First-principles data

When NiAs-type NiSe is calculated with WC, the average volume per atom is 15 Å³ per atom. Experimentally, it has a volume of 15.55 Å³/atom (diffraction).
We ran DFT-LDA on VS2 (P-3m1) and found that its average volume per atom is 16 Å³ per atom.
We ran AM05+U on NiHgF3 (Pm-3m) and found that its average volume per atom is 13 Å³ per atom.
When MgZn3O4 (Pmm2) is calculated with BLYP, the average volume per atom is 13 Å³ per atom.
We ran GGA-PBEsol on LiAg3O2 (Ibam) (+0.75% (001) biaxial strain) and found that its average volume per atom is 14 Å³ per atom. Experiment gives unstrained LiAg3O2 (Ibam) a volume of 14.10 Å³/atom (diffraction).
When InAlO3 (R32) (+1.5% uniaxial strain along [1-100]) is calculated with SevenNet-0 (machine-learned potential), the average volume per atom is 11 Å³ per atom.
We ran CHGNet 0.3.0 (machine-learned potential) on LaCoAl4 (Pmma) and found that its average volume per atom is 18 Å³ per atom. Experimentally, it has a volume of 18.40 Å³/atom (diffraction).
We ran CHGNet 0.3.0 (machine-learned potential) on NaSbTe2 (R-3m) (+3.6% [0001] uniaxial strain) and found that its average volume per atom is 32 Å³ per atom.
We ran SevenNet-0 (machine-learned potential) on MgGd2Ge2 (P4/mbm) (-0.5% biaxial strain in the (100) plane) and found that its average volume per atom is 23 Å³ per atom. Experimentally, unstrained MgGd2Ge2 (P4/mbm) has a volume of 22.77 Å³/atom (diffraction).
We ran Stillinger-Weber (force field) on Zn5Se3Te2 (Imm2) (+1% [001] uniaxial strain) and found that its average volume per atom is 25 Å³ per atom.
When SnSi5 (P2_1/m) (+2% (001) biaxial strain) is calculated with DFT-LDA, the average volume per atom is 23 Å³ per atom.
When NbMo3S4Se4 (P3m1) is calculated with GFN1-xTB (tight binding) (remark: doubtful: it relaxed to a cell whose proportions differ from the given one's by over 8%), the average volume per atom is 18 Å³ per atom.